{"formula": "EuSiN2", "sg": "P3m1", "xc": "PBE", "ρ [g/cm^3]": 6.149, "mean distance to the closest neighbouring atom [Å]": 1.893, "length of lattice vector a [Å]": 3.244, "length of lattice vector c [Å]": 6.166, "mean distance between the silicon site and the 4 closest atoms [Å]": 1.888}
{"formula": "Zn2C", "sg": "Fm-3m", "xc": "PBEsol", "ρ [g/cm^3]": 7.033, "mean distance to the closest neighbouring atom [Å]": 2.220, "length of lattice vector a [Å]": 5.128, "mean distance between the zinc site and the 4 closest atoms [Å]": 2.220}
{"formula": "TiCsSSe", "sg": "Pmm2", "xc": "LDA", "ρ [g/cm^3]": 3.895, "mean distance to the closest neighbouring atom [Å]": 2.570, "length of lattice vector a [Å]": 3.916, "lattice constant b [Å]": 4.074, "length of lattice vector c [Å]": 7.798, "mean distance between the cesium site and the 4 closest atoms [Å]": 3.304}
{"formula": "VSc5N6", "sg": "P-3m1", "xc": "PBEsol", "ρ [g/cm^3]": 4.710, "mean distance to the closest neighbouring atom [Å]": 2.184, "length of lattice vector a [Å]": 3.104, "length of lattice vector c [Å]": 15.21, "mean distance between the vanadium site and the 6 closest atoms [Å]": 2.109}
{"formula": "cadmium chloride", "sg": "P-3m1", "xc": "PBE+D3(BJ)", "ρ [g/cm^3]": 4.034, "mean distance to the closest neighbouring atom [Å]": 2.657, "length of lattice vector a [Å]": 3.861, "length of lattice vector c [Å]": 17.53, "mean distance between the chlorine site and the 3 closest atoms [Å]": 2.657, "experiment": "CdCl2 (R-3m): density = 4.047 g/cm³ (298 K, specific gravity)"}
{"formula": "CdHgS2", "sg": "Ima2", "xc": "PBEsol", "ρ [g/cm^3]": 6.237, "mean distance to the closest neighbouring atom [Å]": 2.528, "length of lattice vector a [Å]": 8.282, "lattice constant b [Å]": 8.276, "length of lattice vector c [Å]": 11.72}
{"formula": "FeCoPt2B4", "sg": "Pm", "xc": "LDA", "ρ [g/cm^3]": 12.54, "mean distance to the closest neighbouring atom [Å]": 1.945, "length of lattice vector a [Å]": 3.816, "lattice constant b [Å]": 3.019, "length of lattice vector c [Å]": 6.300, "conventional unit cell angle β [degrees]": 90.13}
{"formula": "Sc2MgSi2", "sg": "P4mm", "xc": "PBE", "ρ [g/cm^3]": 2.166, "mean distance to the closest neighbouring atom [Å]": 2.607, "length of lattice vector a [Å]": 5.007, "length of lattice vector c [Å]": 5.209, "average first-shell bond length around the Mg site [Å]": 2.537}
{"formula": "Ge2SbBiTe5", "sg": "P3m1", "xc": "rVV10", "ρ [g/cm^3]": 6.335, "mean distance to the closest neighbouring atom [Å]": 3.015, "length of lattice vector a [Å]": 4.361, "length of lattice vector c [Å]": 35.46, "mean distance between the bismuth site and the 3 closest atoms [Å]": 3.084}
{"formula": "Sr2BaSb2", "sg": "Cmc2_1", "xc": "PBEsol", "ρ [g/cm^3]": 4.752, "mean distance to the closest neighbouring atom [Å]": 3.303, "length of lattice vector a [Å]": 5.192, "lattice constant b [Å]": 19.92, "length of lattice vector c [Å]": 7.517, "average first-shell bond length around the Sr site [Å]": 3.561}
{"formula": "FeCuLi4O4", "sg": "P2/m", "xc": "PBE", "ρ [g/cm^3]": 3.634, "mean distance to the closest neighbouring atom [Å]": 1.944, "length of lattice vector a [Å]": 5.380, "lattice constant b [Å]": 2.787, "length of lattice vector c [Å]": 6.689, "conventional unit cell angle β [degrees]": 105.8}
{"formula": "AlAgCoIr", "sg": "F-43m", "xc": "PBE", "ρ [g/cm^3]": 11.25, "mean distance to the closest neighbouring atom [Å]": 2.645, "length of lattice vector a [Å]": 6.108, "mean distance between the silver site and the 8 closest atoms [Å]": 2.645}
{"formula": "Ti2Cu2Ag", "sg": "R3m", "xc": "PBE", "ρ [g/cm^3]": 7.168, "mean distance to the closest neighbouring atom [Å]": 2.737, "length of lattice vector a [Å]": 2.791, "length of lattice vector c [Å]": 34.07, "mean distance between the titanium site and the 12 closest atoms [Å]": 2.787}
{"formula": "strontium nitride iodide", "sg": "R-3m", "xc": "PBEsol", "ρ [g/cm^3]": 5.016, "mean distance to the closest neighbouring atom [Å]": 2.833, "length of lattice vector a [Å]": 3.964, "length of lattice vector c [Å]": 23.07, "mean distance between the strontium site and the 3 closest atoms [Å]": 2.639, "experiment": "a = 4.01 Å (powder diffraction)"}
{"formula": "Mg3ZnO4", "sg": "Cmmm", "xc": "PBEsol", "ρ [g/cm^3]": 4.447, "mean distance to the closest neighbouring atom [Å]": 2.103, "length of lattice vector a [Å]": 5.971, "lattice constant b [Å]": 8.453, "length of lattice vector c [Å]": 2.993, "minimum pair distance r_min around Zn sites [Å]": 2.132}
{"formula": "Cd2SiGeO6", "sg": "R-3", "xc": "PBEsol", "ρ [g/cm^3]": 7.136, "mean distance to the closest neighbouring atom [Å]": 1.906, "length of lattice vector a [Å]": 5.175, "length of lattice vector c [Å]": 12.69, "mean distance between the silicon site and the 6 closest atoms [Å]": 1.826}
{"formula": "alpha-cristobalite germanium dioxide", "sg": "P4_12_12", "xc": "PBE", "ρ [g/cm^3]": 3.662, "mean distance to the closest neighbouring atom [Å]": 1.766, "length of lattice vector a [Å]": 5.097, "length of lattice vector c [Å]": 7.305, "mean distance between the germanium site and the 4 closest atoms [Å]": 1.769, "experiment": "a = 4.99, c = 7.06 Å (α-cristobalite type); GeO2 (amorphous, vitreous): density = 3.637 g/cm³ (298 K)"}
{"formula": "AuCs2PI6", "sg": "P4/mmm", "xc": "r2SCAN", "ρ [g/cm^3]": 5.325, "mean distance to the closest neighbouring atom [Å]": 3.062, "length of lattice vector a [Å]": 5.674, "length of lattice vector c [Å]": 12.16, "mean distance between the phosphorus site and the 6 closest atoms [Å]": 2.822}
{"formula": "HgZnTe2", "sg": "P-4m2", "xc": "PBE", "ρ [g/cm^3]": 6.550, "mean distance to the closest neighbouring atom [Å]": 2.741, "length of lattice vector a [Å]": 4.524, "length of lattice vector c [Å]": 6.456, "mean distance between the mercury site and the 4 closest atoms [Å]": 2.862}
{"formula": "Pb3C2Ge", "sg": "P3m1", "xc": "r2SCAN", "ρ [g/cm^3]": 8.694, "mean distance to the closest neighbouring atom [Å]": 2.374, "length of lattice vector a [Å]": 3.958, "length of lattice vector c [Å]": 10.11, "average first-shell bond length around the Pb site [Å]": 2.367}
{"formula": "lithium sulfide", "sg": "Fm-3m", "xc": "LDA", "ρ [g/cm^3]": 1.764, "mean distance to the closest neighbouring atom [Å]": 2.413, "length of lattice vector a [Å]": 5.572, "mean distance between the lithium site and the 4 closest atoms [Å]": 2.413, "experiment": "density = 1.64 g/cm³ (cubic, 298 K), a = 5.704 Å (C1 (fluorite or antifluorite type))"}
{"formula": "Y4P2Te3", "sg": "P-43m", "xc": "r2SCAN", "ρ [g/cm^3]": 3.976, "mean distance to the closest neighbouring atom [Å]": 2.903, "length of lattice vector a [Å]": 6.940, "mean distance between the phosphorus site and the 4 closest atoms [Å]": 3.005}
{"formula": "NbTa5", "sg": "Pmmm", "xc": "PBE", "ρ [g/cm^3]": 14.86, "mean distance to the closest neighbouring atom [Å]": 2.764, "length of lattice vector a [Å]": 2.787, "lattice constant b [Å]": 4.809, "length of lattice vector c [Å]": 8.315, "mean distance between the tantalum site and the 12 closest atoms [Å]": 2.997}
{"formula": "Ru3Pt2Ni3", "sg": "P4mm", "xc": "PBEsol", "ρ [g/cm^3]": 14.21, "mean distance to the closest neighbouring atom [Å]": 2.581, "length of lattice vector a [Å]": 3.735, "length of lattice vector c [Å]": 7.284, "mean distance between the ruthenium site and the 12 closest atoms [Å]": 2.634}
{"formula": "InAuSe2", "sg": "P3m1", "xc": "PBE", "ρ [g/cm^3]": 6.564, "mean distance to the closest neighbouring atom [Å]": 2.614, "length of lattice vector a [Å]": 4.372, "mean distance between the selenium site and the 4 closest atoms [Å]": 2.709}
{"formula": "Ta3KO8", "sg": "Pmmn", "xc": "PBEsol", "ρ [g/cm^3]": 6.322, "mean distance to the closest neighbouring atom [Å]": 1.934, "length of lattice vector a [Å]": 3.818, "lattice constant b [Å]": 8.950, "length of lattice vector c [Å]": 10.91, "mean distance between the potassium site and the 5 closest atoms [Å]": 2.701}
{"formula": "YAgCs2Cl6", "sg": "Fm-3m", "case": "+1% biaxial strain in the (001) plane", "xc": "PBEsol", "ρ [g/cm^3]": 3.764, "mean distance to the closest neighbouring atom [Å]": 2.837, "shortest bond length from Cl to its first coordination sphere [Å]": 2.604, "longest Cl–neighbour distance in the first coordination sphere [Å]": 2.723, "strain along the (001) plane normal [%]": -0.972}
{"formula": "Zn3Ge", "sg": "I4/mmm", "xc": "r2SCAN", "ρ [g/cm^3]": 7.184, "mean distance to the closest neighbouring atom [Å]": 2.794, "length of lattice vector a [Å]": 3.951, "length of lattice vector c [Å]": 7.958, "mean distance between the germanium site and the 12 closest atoms [Å]": 2.801}
{"formula": "ZrHfPb2O6", "sg": "I4mm", "xc": "PBEsol", "ρ [g/cm^3]": 9.114, "mean distance to the closest neighbouring atom [Å]": 2.130, "length of lattice vector a [Å]": 5.811, "length of lattice vector c [Å]": 8.419, "mean distance between the zirconium site and the 6 closest atoms [Å]": 2.095}
{"formula": "CuRbH2O2", "sg": "C2", "xc": "PBEsol", "ρ [g/cm^3]": 3.236, "mean distance to the closest neighbouring atom [Å]": 1.410, "length of lattice vector a [Å]": 7.481, "length of lattice vector c [Å]": 4.219, "conventional unit cell angle β [degrees]": 108.7, "mean distance between the rubidium site and the 12 closest atoms [Å]": 3.005}
{"formula": "GaAg", "sg": "Pm-3m", "xc": "r2SCAN", "ρ [g/cm^3]": 8.499, "mean distance to the closest neighbouring atom [Å]": 2.825, "length of lattice vector a [Å]": 3.262, "mean distance between the silver site and the 8 closest atoms [Å]": 2.825, "experiment": "a = 3.171 Å (diffraction)"}
{"formula": "antiperovskite Sc3BIn", "sg": "Pm-3m", "xc": "PBE", "ρ [g/cm^3]": 4.191, "mean distance to the closest neighbouring atom [Å]": 2.540, "length of lattice vector a [Å]": 4.691, "mean distance between the indium site and the 12 closest atoms [Å]": 3.317, "experiment": "a = 4.56 Å (diffraction)"}